Calculated properties

Q: What does HSEsol give for Fe6In2SnPb3 [Imm2, No. 44] (under an applied pressure of 9 GPa) (remark: not the ground state; doubtful: a reported test of magnetic order or of stability may not show what is said of it)?
A: The net spin moment is 1.3 μB per atom.

Task: estimate the rMS-RPBEl result for BaVI4 [P2/m] (spins parallel).
Answer: net spin moment 0.5 μB per atom

Task: estimate the DFT (LDA) result for americium phosphide [R-3m, No. 166] (remark: not the ground state).
Answer: net spin moment 0.0 μB per atom

Q: What does AM05+U give for CuFeO2 [P63/mmc] (spins 90° spiral) (remark: doubtful: it relaxed to a cell whose proportions differ from the given one's by over 8%)?
A: The net spin moment is 0.0 μB per atom.
As measured, CuFeO2 (delafossite, rhombohedral, R-3m) has a saturation moment per atom of 1.25 μB (powder, in a saturating field, 8 K, pulsed-field magnetization).

Q: What does DFT (LDA) give for V3Zn [Pm-3m, No. 221] (FM state) (remark: doubtful)?
A: The net spin moment is 0.0 μB per atom.

Q: What does SCAN give for Sc2MoS [R-3m, No. 166]?
A: The net spin moment is 0.3 μB per atom.

Q: What does DFT (PBEsol) give for NaRuBiSbO6 [R3, No. 146] (biaxially strained by +2.4% in the (0001) plane, cell otherwise fixed)?
A: The net spin moment is 0.1 μB per atom.

Task: estimate the WC result for HgMnSeTe [P-4m2] (remark: not the ground state).
Answer: net spin moment 1.2 μB per atom

Task: estimate the rVV10 result for Fe7Co3PdNi3 [P4mm, No. 99].
Answer: net spin moment 1.8 μB per atom

Q: What does PBEsol+U give for DyAuPd4 [F-43m, No. 216]?
A: The net spin moment is 0.8 μB per atom.

Q: What does DFT (PBEsol) give for Ti3Cr5 [Im-3m, No. 229] (remark: doubtful)?
A: The net spin moment is 0.3 μB per atom.

Q: What does DFT (LDA) give for Mn6SiC2F6 [P-31m]?
A: The net spin moment is 1.4 μB per atom.

Q: What does DFT (PBEsol) give for TbRu2CP [Cmcm, No. 63]?
A: The net spin moment is 1.2 μB per atom.

Q: What does WC give for MnRh3Ga2 [P-3m1, No. 164] (all spins aligned parallel)?
A: The net spin moment is 0.7 μB per atom.

Q: What does DFT (r2SCAN) give for WIrCo2 [Cmcm, No. 63]?
A: The net spin moment is 0.4 μB per atom.

Q: What does hybrid DFT (HSE06) give for MnPb2 [I4/mcm, No. 140] (remark: not the ground state)?
A: The net spin moment is 1.3 μB per atom.